HSE06 hybrid DFT gives orthorhombic TiCuAl (Imma) a calculated VBM–CBM gap of 0.00 eV. LDA+U predicts that rhombohedral CaIn₂TiO₆ (R3) (at a pressure of 9 GPa) has a mean atomic volume of 11.6 Å³/atom. PET-OMat-S (machine-learned potential) predicts that In2AlP2As (I-4m2) (remark: without LO-TO splitting) has a highest-frequency Γ mode without LO–TO splitting of 386 cm⁻¹. MACE-MPA-0 (machine-learned potential) predicts that tetragonal Ag₂PbSiTe₄ (I-42m) has a mean atomic volume of 34.8 Å³/atom. HSE06 hybrid DFT predicts that orthorhombic HfGa₅ (Cmmm) has a calculated VBM–CBM gap of 0.00 eV. HSE06 hybrid DFT gives tetragonal BaScSiF (P4/nmm) (biaxial ε_∥ = -0.75%, (100) plane) a length of lattice vector c of 9.303 Å, a mass density of 3.819 g/cc, a mean nearest-neighbour distance of 2.684 Å, a shortest Ba nearest-neighbour distance of 2.673 Å, a longest Ba bond length in the first coordination shell of 2.692 Å and an out-of-plane strain normal to (100) of 0.416 %. DFT-LDA gives ScInAlN3 (P3m1) (-2.25% uniaxial strain along [1-100], other dimensions held) an E(ε) − E(0) of 7.498 meV atom⁻¹ and a uniaxial stress σ (positive in tension) of -10.41 GPa. TM gives L12 Fe₃Pt (Pm-3m) (biaxial ε_∥ = +1.2%, (110) plane) an average DOS within approximately ±0.2 eV of the Fermi level of 1.000 states/eV per atom, an average electron speed at the Fermi level of 3.203 10⁵ m/s, a spin polarization near the Fermi level of -64.53 %, a largest atomic spin magnetic moment of 2.767 Bohr magnetons, an E(ε) − E(0) of 1.094 meV atom⁻¹ and an average in-plane stress (tensile positive) of 1.557 GPa. In experiments on unstrained Fe3Pt (Pm-3m), the ordered moment is 2.7 μB (for Fe). DFT (PBEsol) predicts that trigonal MgZn₇S₈ (P3m1) has a mean atomic volume of 19.6 Å³/atom. WC gives cubic Cu₂O (cuprous oxide) (Fm-3m) an average DOS within approximately ±0.2 eV of the Fermi level of 1.410 states/eV per atom and an average electron speed at the Fermi level of 1.102 10⁵ m/s. DFT (PBEsol) gives LiScPtSi (F-43m) (remark: doubtful) a m_e* of 0.90 m_e. PET-OMat-S (machine-learned potential) gives orthorhombic Pb₂Sn₂SSe₃ (Pmm2) (uniaxial strain ε = +0.75% along [010]) a mean atomic volume of 28.5 Å³/atom. DFT-LDA predicts that TaNb2Mn3Co3Ga3 (Imm2) (remark: doubtful: it includes the strain energy of another functional's geometry) has a heat of formation of -0.30 eV atom⁻¹. vdW-DF2 gives tetragonal SrCa₃S₄ (P4/mmm) (under uniaxial strain of +1.5% in the [110] direction, other dimensions fixed) (remark: without LO-TO splitting) a highest-frequency Γ mode without LO–TO splitting of 278 cm⁻¹. TM predicts that BaLi2Te2 (I4/mmm) has a harmonic mean of the directional hole effective masses of 0.511 m_e. DFT (PBEsol) predicts that cubic TiNi₃ (Pm-3m) (in the TiIr₃ lattice) has a largest atomic spin magnetic moment of 0.000 Bohr magnetons.